According to vdW-DF-cx+U, MgO₂Zn (#65) (ε_biax = -1.6% in the (001) plane) has a volume of 11.9 Å³/atom.
At the GGA-PBE level, wurtzite GaN shows a volume of 11.8 Å³/atom. Measurements on GaN (P63mc) find a volume of 11.52 Å³/atom (diffraction).
According to GGA-PBEsol, LaO₆Sc₂Y (#123) has a volume of 12.8 Å³/atom.
According to r²SCAN, WC-type NNb (#187) has a volume of 10.9 Å³/atom. In experiments on it, the volume is 10.44 Å³/atom (diffraction).
According to GGA-PBE, CaMg₂ (#194) has a volume of 28.2 Å³/atom. In the lab, CaMg2 (P63/mmc) shows a volume of 28.74 Å³/atom (293 K, diffraction).
At the rigid-ion Morse (force field) level, rock-salt OZn (#225) (ε_biax = -0.8% in the (001) plane) shows a volume of 9.0 Å³/atom. Experiment gives unstrained OZn (P63mc) a volume of 11.90 Å³/atom (298 K, diffraction).
According to GGA-PBEsol, CsF₆ScTl₂ (#87) has a volume of 19.8 Å³/atom.
According to MACE-MPA-0+D3(BJ) (machine-learned potential), HfO₆PbSr₂ (#225) has a volume of 14.6 Å³/atom.
At the r²SCAN level, CdHgZn2S4 (P3m1) shows a volume of 22.5 Å³/atom.
According to SevenNet-0 (machine-learned potential), Cs2CuGaCl6 (Fm-3m) has a volume of 26.0 Å³/atom.
According to GGA-PBEsol, MgO₃Zn₂ (#156) has a volume of 11.8 Å³/atom.
At the GGA-PBEsol level, Cr2Ga (I4/mmm) shows a volume of 12.1 Å³/atom.
At the PBE+D3(BJ) level, BiNbSe₄ (#10) (ε_biax = +1.5% in the (100) plane) shows a volume of 25.3 Å³/atom.
According to GGA-PBE, NbMoAs4 (Cm) has a volume of 17.8 Å³/atom.
At the GGA-PBE level, CuPt-ordered AlAs₂Ga shows a volume of 23.6 Å³/atom.
At the GGA-PBE level, MnSn₂Zr (#25) (spin-paired calculation) shows a volume of 20.3 Å³/atom.
According to optB88-vdW, MnPS₃ (#12) (ε_biax = +2.4% in the (001) plane) has a volume of 21.2 Å³/atom.
According to GGA-PBEsol, AsGa₂In₂P₃ (#25) (-1% axial strain in the [100] direction) has a volume of 23.2 Å³/atom.
At the GGA-PBE level, O₆RuSr₂Ti (#87) shows a volume of 12.3 Å³/atom.
According to MACE-MPA-0 (machine-learned potential), MnPt3O8 (C2/m) (+1.5% biaxial strain in the (001) plane) has a volume of 11.3 Å³/atom.
According to GGA-PBE, BaO₄W (#88) (under 6 GPa pressure) has a volume of 15.9 Å³/atom.
At the GGA-PBEsol level, In3GaAl4O12 (R3) (at 10 GPa) shows a volume of 9.5 Å³/atom.
At the PET-OMat-S (machine-learned potential) level, HfSi₄Ti₂Zr (#6) shows a volume of 16.3 Å³/atom.
According to MACE-MPA-0+D3(BJ) (machine-learned potential), NbAsO5 (P4/nmm) (+2% uniaxial strain along [110]) has a volume of 13.6 Å³/atom.